First-principles data

Calculations on Ba3Ga3N5 (C2/c) with hybrid DFT (HSE06) yield a theoretical band gap E_g of 2.55 eV.
With r2SCAN+rVV10, we obtain for AmAgBr6 (C2/m, monoclinic) a theoretical band gap E_g of 0.11 eV.
Calculations on C19H17NO3 (P-1, triclinic) with r2SCAN+rVV10 yield a theoretical band gap E_g of 2.19 eV.
With hybrid DFT (HSE06), we obtain for UFeTlSe3 (Cmcm, orthorhombic) a theoretical band gap E_g of 0.00 eV.
Calculations on AcAlP2O8 (C2/m, monoclinic) with hybrid DFT (HSE06) yield a theoretical band gap E_g of 6.92 eV.
Calculations on Sc3PtO (Cmcm) with DFT (r2SCAN) yield a theoretical band gap E_g of 0.00 eV.
Calculations on Cd4MgTe5 (R3m, rhombohedral) with GW (G₀W₀@r2SCAN) yield a theoretical band gap E_g of 2.03 eV.
With hybrid DFT (HSE06), we obtain for TlTcS2O8 (R-3, rhombohedral) a theoretical band gap E_g of 2.35 eV.
In the lab, LaMnO3 (orthorhombic perovskite, Pnma) shows a band gap of 1.3 eV. With hybrid DFT (HSE06), we obtain for LaMnO3 (R-3c) a theoretical band gap E_g of 0.00 eV.
Calculations on MoRb3F8 (Cmc2_1, orthorhombic) with hybrid DFT (HSE06) yield a theoretical band gap E_g of 2.22 eV.
With hybrid DFT (HSE06), we obtain for LaKTe2 (R-3m, rhombohedral) a theoretical band gap E_g of 2.20 eV.
Calculations on Pt6FeV3 (P2_1/m, monoclinic) with DFT (r2SCAN) yield a theoretical band gap E_g of 0.00 eV.